First-principles data

## monoclinic Ga2O3
LDA results
elastic constant C33: 352 GPa
elastic constant C44: 57.4 GPa
elastic constant C66: 96.2 GPa

## rhombohedral Ca2N in R-3m
GGA-PBEsol results
cell volume per atom: 23.2 Å³ per atom
lab value: volume = 24.02 Å³/atom (298 K, diffraction)

## PbF2 in Fm-3m
rev-vdW-DF2 results
speed of sound for longitudinal waves: 3.63 km s⁻¹
transverse sound velocity: 1.72 km s⁻¹
Debye temperature θ_D: 221 K
lab value: longitudinal speed of sound = 3.431 km/s (fluorite, single crystal, 300 K, Hill average of single-crystal constants, ultrasonic pulse), transverse speed of sound = 1.717 km/s (fluorite, 300 K, Hill average of single-crystal elastic constants, ultrasonic pulse), Debye temperature = 221.2 K (fluorite, single crystal, 300 K, from elastic constants, from Hill average velocities, ultrasonic pulse)

## Sr(NO3)2 in Pa-3
optB86b-vdW results
bulk modulus B_0: 37 GPa
lab value: bulk modulus = 33.66 GPa (293 K, from ultrasonic elastic constants)

## B2 AlCo
r2SCAN-L results
site-resolved spin magnetic moment of Co: 0.00 μB

## tetragonal AuCsI3 perovskite in I4/mmm
rev-vdW-DF2 results
heat of formation: -0.73 eV atom⁻¹

## orthorhombic Lu7CsS11 in Cmce, cell and ions relaxed in r2SCAN+rVV10
PBE0 results
calculated minimum direct band gap: 3.57 eV

## Ca5(PO4)3F in P63/m
r2SCAN+D3 results
elastic constant C33: 202 GPa
elastic constant C44: 34.8 GPa
elastic constant C66: 52.8 GPa
lab value: C33 = 177 GPa (fluorapatite, 298 K), C44 = 44.3 GPa (fluorapatite, 298 K), C66 = 49.5 GPa (fluorapatite, single crystal, 298 K, natural crystal, ultrasonic pulse superposition)

## wolframite-type WMgO4 in P2/c
r2SCAN+D3 results
top Γ-point phonon frequency ν_max with the long-range dipole-dipole (LO-TO) correction: 929 1/cm

## cubic GdAs in Fm-3m
AM05 results
magnetization M: 3.49 μB/atom

## orthorhombic HgGdCsSe3 in Cmcm
BLYP results
site-resolved spin magnetic moment of Gd: 6.87 μB

## B27-TiB
r2SCAN+rVV10 results
cell volume per atom: 10.6 Å³ per atom
lab value: volume = 10.67 Å³/atom (diffraction)

## Cu3Au-type Pt3Cr
vdW-DF3-opt2 results
heat of formation: -0.23 eV atom⁻¹

## cubic CoP3 in Im-3
vdW-DF3-opt2 results
bulk modulus B_0: 154 GPa
lab value: bulk modulus = 152 GPa (skutterudite)

## orthorhombic YF3 in Pnma
PBE+D3 results
unit cell dimension a: 6.292 angstrom
cell length b: 6.906 angstrom
c: 4.532 angstrom
lab value: a = 6.353, b = 6.85, c = 4.393 Å (diffraction, on the paper's own axes)

## tetragonal KO2
RPBE results
site-resolved spin magnetic moment of O: 0.32 μB